In experiments on Li2CuP (P-3m1), the volume is 13.68 Å³/atom (diffraction). Within r²SCAN+D4, Li2CuP (F-43m, no. 216) is found to have a V/N of 11.6 Å³/atom.
Within DFT (r2SCAN), Mo2IrSi3 (P4/mmm, no. 123) ((110) in-plane biaxial strain of +1%) is found to have a V/N of 13.6 Å³/atom.